At the DFT (PBEsol) level, In2SbAs (P-4m2) shows a shear modulus (VRH average) of 22.35 GPa, a Hill-averaged Young's modulus of 58.13 GPa, a second-order elastic constant C11 of 82.61 GPa, a second-order elastic constant C12 of 24.95 GPa, a second-order elastic constant C13 of 38.55 GPa and a second-order elastic constant C33 of 67.36 GPa.
At the DFT (PBEsol) level, monoclinic Fe₅CoNi₄ (P2/m) shows a minimum distance from Ni to its nearest neighbors of 2.461 Å and a d_max from Ni to its first coordination shell of 2.487 Å.
According to HSE06@PBE, a sheet of GaTe has a calculated band gap of 2.19 eV.
According to DFT (PBEsol), tetragonal HfVO₄ (I4̄m2) has a density of states within about 0.2 eV of the Fermi energy of 0.553 states/eV per atom, a near-EF spin polarization of 94.28 % and a max. atomic spin moment ms of 0.996 Bohr magnetons.
According to DFT (PBE), HgCr2S4 (Fd-3m) has a density of states within about 0.4 eV of the Fermi energy of 0.049 states/eV per atom, a near-EF spin polarization of 39.06 % and a max. atomic spin moment ms of 3.025 Bohr magnetons. When HgCr2S4 (Fd-3m) is measured, the ordered moment is 2.7 μB (for Cr, 1.5 K, neutron powder diffraction).
According to GFN1-xTB (tight binding), GeSi5N8 (Pm) (+1% uniaxial strain along [010]) has an electron band mass of 0.88 m_0.
At the PET-OMat-S (machine-learned potential) level, trigonal MgSnN₂ (P3m1) (with the lattice vectors of MgGeN₂) (remark: without LO-TO splitting) shows a maximum zone-center phonon frequency (no LO-TO splitting) of 736 cm⁻¹.
At the SCAN level, rhombohedral La₂TiInO₆ (R3̄) shows a max. atomic spin moment ms of 0.776 Bohr magnetons.
According to r2SCAN meta-GGA, hexagonal TiWCo₆ (P6̄m2) (remark: doubtful: it includes the strain energy of another functional's geometry) has an E_form of 0.01 eV per atom.
At the DFT-LDA level, trigonal LaAlO₃ (P3m1) shows an E_form of -3.07 eV per atom. Measurements on LaAlO3 (perovskite, R-3c) find a formation enthalpy of -3.7345 eV/atom (298 K).
According to DFT (PBEsol), tetragonal CrMoC₂ (P4/mmm) has a wavenumber of the lowest-lying optical phonon at the Brillouin zone centre (negative if imaginary) of 170.1 cm⁻¹.
According to DFT (PBEsol), alpha-Al has a B0 of 83 GPa. In experiments on it, the bulk modulus is 75 GPa (pure, soft).